* ε-titanium dihydride [I4/mmm]: PBEsol, Reuss's bound at 300 K PBEsol Reuss bulk modulus K_R at 300 K 133 GPa; vs measured: bulk modulus = 142 GPa (powder, synchrotron X-ray diffraction to 90 GPa)
* triiron nitride [C222_1]: DFT-r2SCAN ρ 7.20 g/cm³, ΔE vs. competing phases 72 meV/atom, cohesive energy 4.71 eV/atom, DOS at E_F 0.44 per eV per atom; vs measured: Fe3N (P6322): density = 7.353 g/cm³ (X-ray density)
* Ni2Po2Cl [R-3m]: DFT-r2SCAN net magnetization 0.00 Bohr magnetons per atom
* Zr2HS3Cl3 [Cm]: r2SCAN+rVV10 atomic volume 23.7 Å³ per atom
* Si-wadeite (potassium tetrasilicate), temperature: 300, bands: hse06, carriers: holes, doping: 19: phonons at Γ and the response to a field (r2SCAN) static dielectric constant ε_s (AMSET input) 7.0, effective polar phonon energy 53 meV
* LiMoSi [P4/nmm]: DFT-PBEsol E_f -0.09 eV/atom
* Ca3Pd3H2 [P4/mmm]: DFT-r2SCAN net magnetization 0.00 Bohr magnetons per atom
* CaPdH [P4/mmm]: isotropic Eliashberg theory in r2SCAN isotropic Eliashberg T_c (r2SCAN) 0.2 K
* ThRu2SiC [Cmcm]: PBEsol, fully quasi-harmonic mean linear thermal expansion coefficient at 300 K (full QHA, PBEsol) 5.9 ppm/K
* YTiNbO6 [P2_1/c]: DFT-HSE06 theoretical E_g^dir 4.72 eV
* dichromium triselenide [C2/m]: r2SCAN+rVV10 (remark: the magnetic order is undecided) maximum atomic magnetic moment μ_max 3.07 μ_B, magnetic polarization J 0.69 T, modulus of the electron spin polarization P(E_F) 98 %, energy of the lowest non-ferromagnetic order relative to the ferromagnetic state 0.8 meV per magnetic atom; vs measured: Cr2Se3 (R-3): ordered moment = 2.6 μB (for Cr, 6.5 K, quoted from the magnetic structure study of Adachi et al.)
* MgIn2 [I4_1/amd]: r2SCAN, from the optical spectrum Drude plasma frequency 7.52 eV
* HoPd2Ge [Pnma]: DFT-r2SCAN ρ 10.39 g/cm³, ΔE vs. competing phases -10 meV/atom, DOS at E_F 0.32 per eV per atom
* KIn(CO3)2 [R-3]: DFT-HSE06 high-frequency dielectric constant ε_∞ 2.51, lowest optical phonon frequency at Γ 107 cm^-1, highest optical phonon frequency for q → 0 including the nonanalytic term 1607 cm^-1
* TiNbSbO6 [Cc]: DFT-r2SCAN ρ 5.35 g/cm³, ΔE vs. competing phases 10 meV/atom, cohesive energy 6.05 eV/atom
* Cs2TlIrBr6 [Fm-3m]: DFT-HSE06 theoretical E_gap 2.73 eV